| Formula | Symmetry | Functional | Volume [Å³/atom] | lab value |
|---|---|---|---|---|
| CrPdO2 | R-3m | LDA | 10.2 | - |
| Al2Be3Si6O18 | P6/mcc | r2SCAN+D3 | 11.6 | volume = 11.64 Å³/atom (diffraction) |
| A-type Pr2O3 | P-3m1 | optB86b-vdW | 15.8 | Pr2O3 (P321): volume = 15.40 Å³/atom (diffraction) |
| InRbS2 | C2/c | rVV10 | 30.2 | volume = 29.33 Å³/atom (diffraction) |
| hexagonal ReB2 | - | r2SCAN, at 300 K with vibrations | 9.2 | volume = 9.08 Å³/atom (diffraction) |
| FeGe(OH)6 | P1 | revPBE | 8.1 | - |
| bcc W | - | BEEF-vdW | 16.1 | volume = 15.85 Å³/atom (298 K, diffraction) |
| crednerite MnCuO2 | - | RPBE | 12.4 | volume = 11.38 Å³/atom (diffraction) |